Calculated properties

Formula	Space group	Case	experiment	Method	Cell volume per atom [Å³/atom]
ordered HgSe0.5Te0.5	C2/m	-	-	DFT (LDA)	24.6
ordered Hf0.5Zr0.25Ti0.25O2	I-42m	+1% isotropic strain within the (001) plane	-	DFT (PBE)	11.3
L21 InCu2Lu	-	-	volume = 17.24 Å³/atom (diffraction)	PET-OMat-S (machine-learned potential)	17.4
ordered Sn0.5Ge0.5O2	F-43m	-	-	LAK	24.9